Computed values

Compound; Symmetry; Functional; Average volume per atom [Å³ per atom]; experiment
ScBiO3; Cc, #9; GGA-PBEsol; 13.5; ScBiO3 (C2): volume 13.73 Å³/atom (diffraction)